DFT results

| compound | symmetry | system | functional | remark | result | experiment |
|---|---|---|---|---|---|---|
| Ba$_{3}$SiO$_{5}$ (tribarium silicate) | I4/mcm | Ru substituting for Si, 1 in every 4 substituted | DFT-HSE06 | - | computed largest E$_{g}$ near the Fermi energy 1.956 eV; computed energy gap between occupied and unoccupied states 1.956 eV; net spin magnetisation per cell 2 Bohr magnetons | - |
| Li$_{8}$Mn$_{4}$Br$_{15}$Cl | Imm2 | - | DFT-HSE06 | - | computed largest E$_{g}$ near the Fermi energy 4.448 eV; computed energy gap between occupied and unoccupied states 4.448 eV; maximum spin magnetic moment on a single atom 4.658 Bohr magnetons | - |
| CdZn$_{6}$Se$_{7}$ | R3m | - | r²SCAN+D3(BJ)-ATM | - | computed largest E$_{g}$ near the Fermi energy 1.434 eV; computed energy gap between occupied and unoccupied states 1.434 eV | - |
| GaAl$_{5}$PAs$_{5}$ | Pmm2 | - | DFT-HSE06 | - | computed largest E$_{g}$ near the Fermi energy 2.034 eV; computed energy gap between occupied and unoccupied states 2.034 eV | - |
| In$_{4}$GaP$_{2}$Sb$_{3}$ | P1 | neutral In monovacancy (site 2 of 4), simulation box of 30 atoms | DFT-HSE06 | - | computed largest E$_{g}$ near the Fermi energy 0.516 eV; computed energy gap between occupied and unoccupied states 0.000 eV | - |
| CdSiN$_{2}$ | I$\bar{4}$2d | - | DFT-HSE06 | - | computed largest E$_{g}$ near the Fermi energy 3.011 eV; computed energy gap between occupied and unoccupied states 3.011 eV | - |
| KAt (potassium astatide) | Fm$\bar{3}$m | neutral At monovacancy, simulation box of 32 atoms | DFT-HSE06 | - | computed largest E$_{g}$ near the Fermi energy 3.107 eV; computed energy gap between occupied and unoccupied states 0.183 eV; net spin magnetisation per cell 1 Bohr magnetons; maximum spin magnetic moment on a single atom 0.005 Bohr magnetons | - |
| MgCd$_{3}$Te$_{4}$ | Pm | neutral Cd monovacancy (site 3 of 3), simulation box of 32 atoms | DFT-r2SCAN | doubtful: the moment doesn't fit the electron count, so bands are partly filled on this k-mesh | computed largest E$_{g}$ near the Fermi energy 1.555 eV; computed energy gap between occupied and unoccupied states 0.000 eV | - |
| Ba$_{4}$Te$_{2}$PS$_{7}$ | P1 | distant dopant pair | DFT-HSE06 | - | computed largest E$_{g}$ near the Fermi energy 1.274 eV; computed energy gap between occupied and unoccupied states 1.274 eV | - |
| Cd$_{7}$ZnSe$_{5}$Te$_{3}$ | Pm | neutral Zn antisite on the Te site (site 3 of 3), simulation box of 32 atoms | r²SCAN+D3(BJ) | - | computed largest E$_{g}$ near the Fermi energy 0.390 eV; computed energy gap between occupied and unoccupied states 0.390 eV | - |
| Pb$_{3}$Zn$_{2}$S$_{5}$ | C2/m | neutral H interstitial defect, simulation box of 30 atoms | DFT-PBEsol | - | computed largest E$_{g}$ near the Fermi energy 0.357 eV; computed energy gap between occupied and unoccupied states 0.000 eV | - |
| AgInSe$_{2}$ (silver indium selenide) | R$\bar{3}$m | Ca substituting for In, 14.3% Ca substitution | DFT-HSE06 | - | computed largest E$_{g}$ near the Fermi energy 0.590 eV; computed energy gap between occupied and unoccupied states 0.000 eV | undoped AgInSe2 (I-42d): band gap = 1.18 eV |
| wolframite-type gallium tantalate | - | Zr substituting for Ga, 12.5% Zr substitution | rev-vdW-DF2 | - | computed largest E$_{g}$ near the Fermi energy 3.450 eV; computed energy gap between occupied and unoccupied states 0.000 eV | undoped GaTaO4 (P2/c): band gap = 4.61 eV (powder, diffuse reflectance) |
| chalcopyrite GaAlAs$_{2}$ | - | neutral Ga antisite on the As site, simulation box of 40 atoms | DFT-HSE06 | - | computed largest E$_{g}$ near the Fermi energy 0.744 eV; net spin magnetisation per cell 2 Bohr magnetons; maximum spin magnetic moment on a single atom 0.298 Bohr magnetons | - |
| Na1 P2 S6 Y1 | P1̄, #2 | neutral S vacancy (site 1 of 6), simulation box of 40 atoms | DFT-HSE06 | - | computed largest E$_{g}$ near the Fermi energy 3.162 eV; computed energy gap between occupied and unoccupied states 3.162 eV | - |
| Ag$_{2}$ZnGeTe$_{4}$ | I$\bar{4}$ | - | DFT-HSE06 | doubtful | computed largest E$_{g}$ near the Fermi energy 0.868 eV | - |
| Ag$_{2}$Al$_{2}$SSe$_{3}$ | C2 | I substituting for S, 1 in every 4 substituted | DFT-PBEsol | - | computed largest E$_{g}$ near the Fermi energy 1.178 eV; computed energy gap between occupied and unoccupied states 0.000 eV | - |
| Cs$_{2}$PdTeO$_{6}$ | P$\bar{3}$m1 | - | SOGGA11-X | - | computed largest E$_{g}$ near the Fermi energy 5.833 eV; computed energy gap between occupied and unoccupied states 5.833 eV | - |
| SnZnO$_{2}$ | Pm | neutral Sn interstitial, simulation box of 32 atoms | DFT-HSE06 | - | computed largest E$_{g}$ near the Fermi energy 0.973 eV; computed energy gap between occupied and unoccupied states 0.973 eV | - |
| InGa$_{2}$P$_{3}$ | P3m1 | neutral H interstitial defect, simulation box of 36 atoms | r²SCANh | doubtful: differences from other cells or methods may come from unequal k-meshes, smearings or other settings | computed largest E$_{g}$ near the Fermi energy 0.731 eV; net spin magnetisation per cell 1 Bohr magnetons; maximum spin magnetic moment on a single atom 0.171 Bohr magnetons | - |
| ScCu2InO4 | C2/m | Sr substituting for Sc, 1 in 4 | HISS | - | computed largest E$_{g}$ near the Fermi energy 1.806 eV; computed energy gap between occupied and unoccupied states 0.998 eV; net spin magnetisation per cell 1 Bohr magnetons; maximum spin magnetic moment on a single atom 0.465 Bohr magnetons | - |
| Ca$_{2}$Bi$_{2}$O$_{7}$ | Imma | Mo substituting for Bi (site 2 of 2), 1 in every 8 substituted | mBEEF | - | computed largest E$_{g}$ near the Fermi energy 1.055 eV; computed energy gap between occupied and unoccupied states 0.000 eV | - |
| Rb$_{2}$NaMnO$_{4}$ | P2$_{1}$/m | Ru substituting for Mn, 1 in every 4 substituted | r²SCAN+rVV10 | - | computed largest E$_{g}$ near the Fermi energy 0.624 eV; computed energy gap between occupied and unoccupied states 0.624 eV | - |
| K$_{2}$Sn$_{2}$S$_{5}$ | C2/c | Se substituting for S (site 1 of 3), 1 in every 20 substituted | DFT-HSE06 | - | computed largest E$_{g}$ near the Fermi energy 2.394 eV; computed energy gap between occupied and unoccupied states 2.394 eV | undoped K2Sn2S5 (monoclinic, C2/c): band gap = 2.36 eV |